NiAs-type magnesium selenide in P63/mmc, No. 194 by PBEsol → volume 20.3 Å3/atom
cubic Ra2NaO6Br in Fm-3m, No. 225, -1.5% biaxial strain parallel to (001), zero out-of-plane strain by HSE06 (remark: without LO-TO splitting) → ω_max(Γ) 684 cm-1
monoclinic AcLaLi4K2As4 in C2/m, No. 12 by PBEsol → volume 24.6 Å3/atom
monoclinic InPdPt in C2/m, No. 12 by HSE06 → volume 16.6 Å3/atom
orthorhombic Ru2MoNb3 in Cmmm, No. 65 by PET-OMAD-S (machine-learned potential) → volume 15.7 Å3/atom
Zn6Se5S in P31m by PET-MAD-S 1.6 (machine-learned potential) → bulk elastic modulus 63 GPa
cubic AlMn3 in Fm-3m, No. 225 by r²SCAN (remark: not the ground state) → average v_F 3.831 10⁵ m/s
orthorhombic VTi2 in Cmcm, No. 63 by HSEsol+SOC (remark: doubtful: the k-mesh, or the interpolation on it, may be too coarse) → electronic DOS in a window of about ±0.2 eV centered on the Fermi energy 0.744 states/eV per atom
CsKPt3Se4 in Fmm2 by r²SCAN → theoretical energy band gap 1.37 eV
rhombohedral ZrNbCN in R3m, No. 160 by PET-OMat-S (machine-learned potential) → volume 11.9 Å3/atom
ZnGa2SSe3 in P1 by PBEsol → mean high-frequency relative permittivity 7.574, long-wavelength index of refraction (isotropic average) 2.752
monoclinic Ba4Se3SI4 in C2, No. 5 by r²SCAN → volume 39.2 Å3/atom
rhombohedral ZnYNS in R-3m, No. 166 by rVV10 → theoretical smallest direct gap 0.773 eV
triclinic Cs2S2O5 in P1, No. 1 by PBEsol (remark: doubtful) → lattice parameter a 5.310 angstrom
In2B2As3Sb in Cm by LDA → electronic DOS in a window of about ±0.4 eV centered on the Fermi energy 0.183 states/eV per atom
cubic PtMgAs in F-43m, No. 216 by HSE03+SOC → electronic DOS in a window of about ±0.2 eV centered on the Fermi energy 0.370 states/eV per atom, average v_F 7.634 10⁵ m/s, isotropic shear modulus μ (Hill approximation) 26.69 GPa, Young's modulus E in the Hill approximation 74.10 GPa, C11 140.4 GPa, C12 95.26 GPa
orthorhombic BiNa2Cs in Pmmn, No. 59 by PBEsol → lowest q = 0 optical phonon frequency ν_opt (minus sign if imaginary) 37.76 cm-1
tetragonal Pd3Hf5 in P4/mmm, No. 123, at the lattice parameters of Hf5Ni3 by PBEsol+SOC → electronic DOS in a window of about ±0.2 eV centered on the Fermi energy 0.738 states/eV per atom
rhombohedral ZnMgO2 in R3m, No. 160, -2% isotropic strain within the (0001) plane by WC → CBM effective mass 0.25 m_e
triclinic Sc2MgSe2Te2 in P1, No. 1 by r²SCAN (remark: doubtful) → hole effective mass (harmonic mean over directions) 2.575 m_e
m-hafnium oxide, under 4 GPa pressure by PET-OMAD-S (machine-learned potential) (remark: without LO-TO splitting) → ω_max(Γ) 755 cm-1 [observed: HfO2 (P21/c) at ambient pressure: highest zone-centre phonon 773 cm⁻¹ (Raman scattering)]
Co2Si3 in P-3m1 by revTPSS → volume 11.5 Å3/atom
rhombohedral B2NP in R3m, No. 160, +0.75% isotropic strain within the (0001) plane by SevenNet-l3i5 (machine-learned potential) → strain energy 1.577 meV atom⁻¹, direction-averaged in-plane stress σ_ip (positive for tension) 4.025 GPa
Ga2Al2P3Bi in P3m1 by GFN1-xTB (tight binding) → lowest q = 0 optical phonon frequency ν_opt (minus sign if imaginary) 25.12 cm-1
monoclinic InKCs2I4 in P2/m, No. 10 by PBEsol → Θ_D (elastic) 104.8 K
MgPb3Sn2Se6 in C2/m, at 4 GPa by HSE06 → theoretical energy band gap 0.26 eV
tetragonal Ag2Sc2Sr3O5Se2 in I4/mmm, No. 139 by MACE-MPA-0 (machine-learned potential) → volume 17.4 Å3/atom
chalcopyrite copper aluminum diselenide by LDA → formation enthalpy -0.62 eV atom⁻¹
Bi2O2Te in I4/mmm, +1% uniaxial strain along [001] by PET-MAD-S 1.6 (machine-learned potential) → strain energy 0.539 meV atom⁻¹, uniaxial stress (tension positive) 0.827 GPa
monoclinic Ga2In2AsP2Sb in P2, No. 3, under 2 GPa pressure by r²SCAN → volume 24.9 Å3/atom
tetragonal Pt2WMg in P4/mmm, No. 123 by PBEsol → lowest q = 0 optical phonon frequency ν_opt (minus sign if imaginary) 95.83 cm-1, ab-plane electron-phonon resistivity at room temperature 12.48 μΩ cm, 300 K lattice-scattering resistivity along c 15.37 μΩ cm, electron-phonon coupling constant λ 0.367, mean free path of electrons at room temperature 9.421 nm
rhombohedral BiSr2SbO6 in R-3, No. 148 by BLYP → CBM effective mass 0.48 m_e